DFT results

EuH2 in Pnma / r²SCAN / atomic volume 13.4 Å3/atom; vs expt.: volume 14.20 Å³/atom (diffraction)
LiEuH3 in Pm-3m / r²SCAN / atomic volume 10.3 Å3/atom; vs expt.: volume 10.87 Å³/atom (diffraction)
rock-salt europium sulfide / r²SCAN / atomic volume 25.3 Å3/atom; vs expt.: volume 26.58 Å³/atom (diffraction)
MgO (magnesium oxide) in Fm-3m / r²SCAN / atomic volume 9.3 Å3/atom; vs expt.: volume 9.34 Å³/atom (300 K, diffraction)
PbBi in P-6m2 / r²SCAN / atomic volume 31.3 Å3/atom
La2NiMnO6 (lanthanum nickel manganite) in Fm-3m / r²SCAN / atomic volume 11.4 Å3/atom
zinc-blende indium arsenide in F-43m / r2SCAN+rVV10 / atomic volume 28.1 Å3/atom; vs expt.: volume 27.79 Å³/atom (diffraction)
LiMnPO4 (lithium manganese phosphate) in Pnma / r²SCAN / atomic volume 10.7 Å3/atom; vs expt.: volume 10.81 Å³/atom (diffraction)
SrLaNiFeO6 in R3 / r²SCAN / atomic volume 11.2 Å3/atom
rhombohedral cesium germanium chloride / r²SCAN / atomic volume 32.4 Å3/atom
zinc-blende gallium phosphide in F-43m / r²SCAN / atomic volume 20.2 Å3/atom; vs expt.: volume 20.24 Å³/atom (diffraction)
KNbO3 (potassium niobate) in P4mm / r²SCAN / atomic volume 13.0 Å3/atom; vs expt.: volume 12.98 Å³/atom (diffraction)